First-principles data

Calculations on LiPSe$_{2}$ (Pc) with r²SCAN, averaged at 300 K yield a direction-averaged hole mass of 0.73 m₀.
With r²SCAN, we obtain for LiCa$_{2}$SiN$_{3}$ (C2/c) a high-frequency dielectric constant ε$_{∞}$ (r2SCAN) of 4.77.
Calculations on Sr$_{2}$SnSe$_{3}$ (Pnma) with HSE06 yield a theoretical energy gap of 1.0 eV.
Calculations on YTeCl (P4/nmm) (gap: HSE06, wavelength: 589, thickness: 500) with r²SCAN with independent particles and HSE06's gap, where absorption reaches 1 per μm (remark: 0.32 eV above the gap) yield a photon energy at α = 1 × 10⁴ cm⁻¹ of 1.56 eV.
Calculations on ordered K$_{0.25}$Na$_{0.75}$S (P-6m2) with r²SCAN yield a ΔH$_{f}$ of -1.0 eV/atom.
Calculations on Nb12AlGe2Sb (Fm-3) with r²SCAN yield a logarithmic average phonon frequency ω$_{log}$ in r2SCAN of 15.5 meV, an intrinsic London penetration depth calculated with r²SCAN of 97 nm, a clean-limit coherence length (r2SCAN) of 4 nm, a r2SCAN superconducting gap anisotropy on the Fermi surface of 26 % and a λ⟨ω²⟩ (r2SCAN) of 534 meV².
Calculations on ScNiSi (Pnma) with r²SCAN yield a mass density of 4.95 g/cm^3, an energy relative to competing phases of -45 meV per atom, a cohesive energy of the solid of 5.36 eV/atom and an electronic density of states at the Fermi level N(E$_{F}$) of 0.43 per eV per atom.
Calculations on RbH$_{2}$PO$_{3}$ (P1) with HSE06 yield a ΔH$_{f}$ of -1.7 eV/atom.
With r²SCAN, we obtain for ScNb$_{4}$GaB$_{2}$ (I4/mcm) a mass density of 7.16 g/cm^3, an energy relative to competing phases of 254 meV per atom, a cohesive energy of the solid of 6.00 eV/atom and an electronic density of states at the Fermi level N(E$_{F}$) of 0.84 per eV per atom.
Calculations on NaScTe$_{2}$ (R-3m) with r²SCAN+rVV10 (remark: without LO-TO splitting) yield a highest Γ-point phonon frequency of 250 1/cm.
Calculations on Li$_{8}$SnO$_{6}$ (R-3) with r²SCAN yield a mass density of 3.45 g/cm^3, an energy relative to competing phases of -18 meV per atom and a cohesive energy of the solid of 4.23 eV/atom.
With linear response in PBEsol, we obtain for PdAuPb2 (P-3m1) a total EPC strength of 0.58.
With PET-OMAD, Reuss's bound at 300 K (on a structure that the potential relaxed and DFT didn't), we obtain for SrPdPt (Imma) a Reuss bulk modulus at 300 K from a machine-learning interatomic potential of 103 GPa.
Calculations on PbBi$_{2}$Te$_{2}$ (P-3m1) with PBEsol yield a magnetization M of 0.0 μB/atom.
With r²SCAN+rVV10, we obtain for defect stannite ZnIn$_{2}$Se$_{4}$ (I-42m) a theoretical minimum direct energy gap of 1.34 eV. Measurements on ZnIn2Se4 (I-42m) find a band gap of 1.82 eV (film, 293 K, optical absorption).
With r²SCAN, we obtain for DyWB$_{4}$ (Pbam) a mass density of 10.21 g/cm^3 and an energy relative to competing phases of -47 meV per atom.
With r²SCAN, we obtain for YbRu2As2 (I4/mmm) a mass density of 9.89 g/cm^3, an energy relative to competing phases of -65 meV per atom, a cohesive energy of the solid of 4.83 eV/atom and an electronic density of states at the Fermi level N(E$_{F}$) of 0.45 per eV per atom.
Calculations on Hf6SbTe (C2) with r²SCAN yield a mass density of 12.40 g/cm^3, an energy relative to competing phases of 17 meV per atom, a cohesive energy of the solid of 5.79 eV/atom and an electronic density of states at the Fermi level N(E$_{F}$) of 0.59 per eV per atom.
Calculations on CaNiC (P42/mmc) with the learned potential PET-OMATPES, at its own relaxed structure and not DFT's yield a MLIP-relaxed volume of 15.90 Å3/atom, a formation energy ΔE$_{f}$ with structures relaxed and evaluated by a machine-learned interatomic potential of -0.049 eV/atom and a ML-potential decomposition energy (negative if stable, all structures relaxed with the same potential) of 177 meV per atom.
With r²SCAN, we obtain for K$_{3}$TmV$_{2}$O$_{8}$ (P-3m1) a ΔH$_{f}$ of -2.8 eV/atom.
With r²SCAN, from the optical spectrum, we obtain for LiPd4Al3 (Im-3m) a conduction-electron plasma energy of 7.03 eV.
Calculations on Li2IrSi3 (P63/mmc) with r²SCAN, from the optical spectrum yield a conduction-electron plasma energy of 4.24 eV.
Calculations on RaAsS3 (Cmc21) with HSE06 yield a theoretical minimum direct energy gap of 2.38 eV and a theoretical band-gap energy (incl. SOC) of 2.23 eV.
With r²SCAN, we obtain for TlScS$_{2}$ (P6$_{3}$/mmc) an optical permittivity ε$_{opt}$ of 8.03.